Computed values

Q: What does DFT-PBE give for MnLiO2 [R-3m]?
A: The volume is 8.4 Å³/atom.
Experimentally, MnLiO2 (Pmmn) has a volume of 9.24 Å³/atom (diffraction).

Q: What does DFT-PBE give for HfPd [Pm-3m]?
A: The volume is 18.5 Å³/atom.

Q: What does DFT-PBE give for MnCaGe [P4/nmm]?
A: The volume is 21.0 Å³/atom.
In experiments on MnCaGe (P4/nmm), the volume is 21.68 Å³/atom (diffraction).

Q: What does BEEF-vdW give for ThNiP [I41md]?
A: The volume is 18.6 Å³/atom.

Q: What does DFT (r2SCAN) give for Cs [Fm-3m]?
A: The volume is 124.5 Å³/atom.
In experiments on Cs (Im-3m), the volume is 111.66 Å³/atom (78 K, diffraction).

Task: estimate the DFT (r2SCAN) result for BiCaO2Br [I4mm].
Answer: volume 19.8 Å³/atom

Q: What does DFT-PBE give for Lu3Zn2F13 [C2/m]?
A: The volume is 21.6 Å³/atom.

Q: What does r2SCAN+rVV10 give for Au2LiCsS2 [Cmme]?
A: The volume is 25.0 Å³/atom.

Task: estimate the DFT (r2SCAN) result for Re4VN3 [P-6m2].
Answer: volume 10.7 Å³/atom

Q: What does DFT (r2SCAN) give for Fe3Li3GeAs2 [P-62m]?
A: The volume is 15.0 Å³/atom.

Q: What does rev-vdW-DF2 give for Tl2O [R-3m]?
A: The volume is 23.7 Å³/atom.
In the lab, it shows a volume of 22.51 Å³/atom (diffraction).

Task: estimate the r2SCAN+D3 result for Ce3BaO4Cl4 [P4mm].
Answer: volume 19.3 Å³/atom